Simulation summary

| formula | space group | theory | volume [Å³ per atom] | experiment |
|---|---|---|---|---|
| AgCuGa4 | P4/mmm, #123 | GGA-PBEsol | 17.3 | - |
| CuAg2AsS4 | C2, #5 | PET-MAD-S 1.6 (machine-learned potential) | 21.1 | - |
| UGe3 | Pm-3m, #221 | GGA-PBEsol | 17.8 | volume = 18.60 Å³/atom (diffraction) |
| Hf2Ir | I4/mmm | r²SCAN | 18.5 | - |
| Cd3Se2Te | Cc | PET-OMat-S (machine-learned potential) | 31.9 | - |
| Sc2SbTe | R3m | GGA-PBEsol | 24.7 | - |
| CsS | P-62m | r²SCAN | 40.3 | CsS (Immm): volume = 43.97 Å³/atom (diffraction) |
| TiV7O16 | P1, #1 | r²SCAN | 10.3 | - |
| HfTl2Ga | Fmmm, #69 | PET-MAD-S 1.6 (machine-learned potential) | 21.6 | - |
| In3Ga2PSb4 | R3m, #160 | GGA-PBEsol | 30.4 | - |
| Hf2ZrVMn2Si4 | Cm, #8 | r²SCAN | 15.2 | - |
| Z-phase NbCrN | - | MACE-MPA-0 (machine-learned potential) | 11.3 | volume = 11.36 Å³/atom (diffraction) |